How well do first-principles methods describe C6H6Au2N4Sn (C2/c)?

Volume. In the lab it is 16.35 Å³/atom (295 K, diffraction). Calculations give 15.16 Å³/atom with r2SCAN+rVV10.